Simulation summary

formula & space group & method & remark & result & observed \\
\hline
rutile IrO$_{2}$(100) on hexagonal Sc$_{2}$O$_{2}$S(0001) & - & r2SCAN+rVV10 with HSE06 band edges & this method failed a lab check: a barrier's change between two metals on one substrate & n-type barrier height 2.11 eV; p-type barrier height 1.13 eV & - \\
P4/mmm TiAl(110) on R-3m KLuS2(0001) & - & r2SCAN+rVV10 & this method failed a lab check: work of separation & work of separation (WoS) 0.269 J/m² & - \\
cubic K$_{2}$Se(111) grown on cubic BaO(100) & - & r2SCAN+rVV10 with HSE06 band edges & - & valence band step from BaO to K$_{2}$Se 0.119 eV; conduction band step from BaO to K$_{2}$Se -0.147 eV & - \\
film of δ-Ni$_{2}$Si(100) on orthorhombic YF$_{3}$(101) & - & r2SCAN+rVV10 & this method failed a lab check: work of separation & work of separation (WoS) 0.642 J/m² & - \\
film of bcc Nb(100) on tetragonal SnO$_{2}$(110), fit 2 & - & r2SCAN+rVV10 & - & minimum distance across the interface d$_{min}$ 2.06 angstrom; interface dipole -2.25 eV & - \\
PtSe2 on GaSe & - & r2SCAN+rVV10 with HSE06 band edges & this method failed a lab check: barrier for holes & valence band step from PtSe$_{2}$ to GaSe -0.547 eV & - \\
film of hexagonal InN(11$\bar{2}$0) on NaCl-type LiH(100) & - & r2SCAN+rVV10 & - & work of separation (WoS) 0.935 J/m²; minimum distance across the interface d$_{min}$ 1.91 angstrom; interface dipole 0.994 eV & - \\
P42/mnm SnO2(100) on I4mm BaSrTi2O6(100) [perovskite (110)] & - & r2SCAN+rVV10 & - & work of separation (WoS) 2.00 J/m²; minimum distance across the interface d$_{min}$ 2.01 angstrom; interface dipole 1.57 eV & - \\
trigonal La$_{2}$O$_{3}$(01$\bar{1}$1) grown on hexagonal AlN(11$\bar{2}$0) & - & r2SCAN+rVV10 with HSE06 band edges & - & valence band step from AlN to La$_{2}$O$_{3}$ -1.02 eV; conduction band step from AlN to La$_{2}$O$_{3}$ -1.39 eV & - \\
film of monoclinic InTaO$_{4}$(010) on HfO$_{2}$(010) [Pbca] & - & r2SCAN+rVV10 & - & work of separation (WoS) 2.86 J/m²; minimum distance across the interface d$_{min}$ 2.15 angstrom; interface dipole -0.795 eV & - \\
film of orthorhombic Pt$_{3}$Ge$_{2}$(101) on loellingite FeAs$_{2}$(010) & - & r2SCAN+rVV10 & this method failed a lab check: work of separation & work of separation (WoS) 1.61 J/m² & - \\
film of orthorhombic Co$_{2}$Si(101) on chalcopyrite CuBS$_{2}$(110) & - & r2SCAN+rVV10 & - & minimum distance across the interface d$_{min}$ 1.94 angstrom; interface dipole 0.346 eV & - \\
film of tetragonal BaSrTi$_{2}$O$_{6}$(110) [perovskite (100)] on cubic CaS(100) & - & r2SCAN+rVV10 & - & work of separation (WoS) 1.75 J/m²; minimum distance across the interface d$_{min}$ 2.43 angstrom; interface dipole 0.0696 eV & - \\
TiN(001) on a Ta-terminated TaN(0001) (ε-TaN structure) substrate & - & r2SCAN+rVV10 & - & interfacial cleavage energy 3.67 J/m²; metal–substrate distance 2.07 angstrom & - \\
cubic BN(110) grown on tetragonal CdGeAs$_{2}$(101) & - & r2SCAN+rVV10 with HSE06 band edges & - & valence band step from CdGeAs$_{2}$ to BN -2.52 eV; conduction band step from CdGeAs$_{2}$ to BN 2.82 eV & - \\
hexagonal Re(0001) on rhombohedral RbLaO$_{2}$(0001) & - & r2SCAN+rVV10 with HSE06 band edges & this method failed a lab check: a barrier's change between two metals on one substrate & n-type barrier height 4.05 eV; p-type barrier height 0.700 eV & - \\
film of tetragonal AlGaAs$_{2}$(100) [zincblende (110)] on tetragonal K$_{2}$HgO$_{2}$(001) & - & r2SCAN+rVV10 & - & work of separation (WoS) 0.185 J/m²; minimum distance across the interface d$_{min}$ 3.37 angstrom; interface dipole 0.904 eV & - \\
film of cubic MgAu(110) on monoclinic As$_{2}$Te$_{3}$(201) & - & r2SCAN+rVV10 & this method failed a lab check: work of separation & work of separation (WoS) 0.764 J/m² & - \\
film of orthorhombic RuAs$_{2}$(101) on orthorhombic Cs$_{2}$P$_{3}$(111) & - & r2SCAN+rVV10 & - & work of separation (WoS) 0.681 J/m²; minimum distance across the interface d$_{min}$ 2.41 angstrom; interface dipole 2.80 eV & - \\
SrS$_{3}$ & P$\bar{4}$2$_{1}$m & derived from HSE06 and from an estimate of the branch point (r2SCAN) & - & shifted branch point energy E$_{BP}$ measured from the valence band edge 1.024 eV & - \\
epsilon-Ti$_{2}$N & - & r²SCAN & - & volume 12.3 Å³/atom & volume = 12.37 Å³/atom (diffraction) \\
antiperovskite Na$_{3}$OCl(110) grown on tetragonal CuGaS$_{2}$(110) & - & r2SCAN+rVV10 with HSE06 band edges & - & valence band step from CuGaS$_{2}$ to Na$_{3}$OCl -0.00500 eV; conduction band step from CuGaS$_{2}$ to Na$_{3}$OCl 1.47 eV & - \\
Pnma Sr2Ge(100) on Fd-3m Si(100) & - & r2SCAN+rVV10 with HSE06 band edges & - & valence band step from Si to Sr$_{2}$Ge 0.453 eV; conduction band step from Si to Sr$_{2}$Ge 0.121 eV & - \\
film of fcc Cu(111) on hexagonal Li$_{3}$P(0001) & - & r2SCAN+rVV10 & this method failed a lab check: work of separation & work of separation (WoS) 1.14 J/m² & - \\